Calculations on the (010) surface of Cd3Hg2S5 (Imm2, #44) (10.3 Å thick) with r²SCAN yield a calculated smallest valence-to-conduction band gap at the same k-point of 1.582 eV.
Calculations on the (010) surface of CdZn4Se3Te2 (Imm2, #44) (8.4 Å thick) with HSE06 yield a calculated band gap of 2.13 eV.
With GGA-PBEsol, we obtain for AlSiP3 (Pnma) a formation energy per atom of -0.35 eV atom⁻¹.
With GGA-PBEsol, we obtain for the (100) surface of SrRuZnP (P4/nmm) (11.8 Å film) a calculated band gap of 0.00 eV.
Calculations on As substituting for Ge in Cr3Ge (Pm-3n) (1 in 8) with r2SCAN+rVV10+SOC yield a substitution energy E_sub of 0.02 eV.
With PET-OMat-S+D3(BJ) (machine-learned potential), we obtain for CsAlH2 (Cmcm, #63) a bulk modulus B of 17 GPa.
With GGA-PBEsol, we obtain for the (010) surface of BeGeN2 (Pna21, #33) (8.9 Å thick) a CBM depth below vacuum of 3.59 eV.
Calculations on Mn replacing Ni (MnNi) in MgNiO2 (Pmmm, #47) (1-in-8 replacement) with HSE06 yield a substitution energy E_sub of -0.61 eV.
With HSE06, we obtain for Ba2Ga2Al2Se5S3 (P1, #1) (remark: doubtful: it includes the strain energy of another functional's geometry) an E_mix (ref. BaGaAlS4 and BaGaAlSe4, both P4/nbm) of 5.482 meV atom⁻¹.
Calculations on an ultrathin sheet of AsP3 (Cm, #8) (1 ML) with r2SCAN+D3(BJ) yield a calculated smallest valence-to-conduction band gap at the same k-point of 2.142 eV.
Calculations on Re replacing Fe (ReFe) in DyFe4Cu3O12 (Im-3, #204) (1-in-8 replacement) with GGA-PBEsol yield a substitution energy E_sub of -0.47 eV.
With r²SCAN, we obtain for the (0001) surface of WNi3 (P63/mmc) (4.2 Å film) an avg. NN distance rNN of 2.425 Å, a vertical distance between the film's topmost and bottommost nuclei of 2.198 Å and a shortest interatomic contact of 2.425 Å.
With rVV10, we obtain for SnPt3S4Se4 (P-3m1) a calculated largest eigenvalue gap in the neighborhood of the Fermi level of 0.235 eV and a calculated occupied-unoccupied gap of 0.235 eV.
Calculations on NbW2Mo5 (I4/mmm, #139) with SCAN+rVV10 yield a DOS near EF (about ±0.4 eV) of 0.460 states/eV per atom.
Calculations on D024 ZrPd3 (P63/mmc) with PET-OMAD-S (machine-learned potential) yield an average volume per atom of 15.6 A^3/atom. Measurements on it find a volume of 15.74 Å³/atom (diffraction).
With HISS, we obtain for the (11-20) surface of RbLi2YCl6 (R-3, #148) (13.0 Å thick) a calculated smallest valence-to-conduction band gap at the same k-point of 6.756 eV.
With LDA, we obtain for TiN3Cl3 (P-1, #2) a calculated largest eigenvalue gap in the neighborhood of the Fermi level of 2.259 eV and a calculated occupied-unoccupied gap of 2.259 eV.
Calculations on a neutral Sb monovacancy (VSb) in ScZn2SbO6 (R3, #146) (supercell size: 40 atoms) with evGW0@r2SCAN yield a calculated largest eigenvalue gap in the neighborhood of the Fermi level of 2.250 eV.
With MS1, we obtain for δ-hafnium nitride a DOS near EF (about ±0.4 eV) of 0.294 states/eV per atom.
Calculations on the (110) surface of Ta3Mn (P4/mmm) (8.8 Å film) with r²SCAN yield a surface energy γ of 2.87 J/m².
With rVV10, we obtain for ZrTi3Te12 (Cm, #8) a calculated band gap of 0.00 eV.
With MS1, we obtain for a thin (0001)-oriented layer of CoNi3Cu2 (thickness ~12 Å, Pt replacing the outermost Ni atoms) a magnetic moment of 0.48 Bohr magnetons per atom.
With GGA-PBEsol, we obtain for the (100) surface of MgHgS2 (Pna21, #33) (3.5 Å thick) a calculated smallest valence-to-conduction band gap at the same k-point of 2.097 eV.
With HSE06, we obtain for the (100) surface of Ca2ZnNAs (P21/m, #11) (12.7 Å thick) a calculated smallest valence-to-conduction band gap at the same k-point of 1.145 eV.